compound & symmetry & method & result & observed \\
\hline
ZrRe2 & P63/mmc & PBE & formation energy from the elements -0.37 eV/atom & - \\
NaCrSe$_{2}$ & R$\bar{3}$m & LDA & magnetic moment 0.75 μB per atom & saturation moment per atom = 0.75 μB (single crystal, in a saturating field, 2 K, SQUID magnetometry) \\